DFT results

SCAN predicts that HfZr2TiN4 (No. 12) has a density of electronic states g(E) within roughly 0.2 eV on either side of the Fermi level of 0.363 states/eV per atom. PET-OMat-S+D3(BJ) (machine-learned potential) gives GeSi5N8 (No. 166) a cell volume per atom of 8.5 A^3/atom. GW (G0W0@PBE) predicts that Mg2STe (No. 156) (+2.4% biaxial strain in the (11-20) plane, other dimensions held) has a calculated direct band gap of 2.465 eV. DFT-r2SCAN gives KI (No. 225) (at 4 GPa) a cell volume per atom of 36.6 A^3/atom. As measured, KI (Fm-3m) at ambient pressure has a volume of 44.09 Å³/atom (diffraction). WC predicts that HfSiO4 (No. 65) (+4.5% shear strain between [010] and [100]) has a hole eff. mass (directional harmonic avg.) of 1.852 mₑ, a ΔE vs. the undeformed cell of 4.596 meV/atom and a shearing stress (τ) of 3.137 GPa. DFT-PBEsol predicts that Pb2TiHfO6 (No. 99) has a hole eff. mass (directional harmonic avg.) of 0.504 mₑ. DFT-PBE predicts that HfTi3O8 (No. 12) has a hole eff. mass (directional harmonic avg.) of 2.857 mₑ. DFT-PBEsol predicts that Fe2PtPd (No. 123) (spins alternating (001) planes) has a cell volume per atom of 13.2 A^3/atom. rev-vdW-DF2 predicts that GeGa2Te4 (No. 160) has a density of 6.324 g/cm^3, a mean nearest-neighbour distance of 2.801 Å, an a of 4.074 Å, a lattice constant c of 39.59 Å and a Ga-site bond length averaged over the 6 nearest neighbours of 2.878 Å. PET-OMAD-S (machine-learned potential) gives MoNbSe4 (No. 187) (remark: doubtful: it includes the strain energy of another functional's geometry) an E_f of -0.79 eV atom⁻¹. PET-OMat-S (machine-learned potential) predicts that HfZr3O8 (No. 21) has a cell volume per atom of 14.5 A^3/atom. DFT-r2SCAN predicts that YMn2Ge2C (No. 123) (no spin) (remark: doubtful: it includes the strain energy of another functional's geometry) has an energy difference ΔE with respect to the ferromagnetically initialised state of 306.2 meV per Mn atom.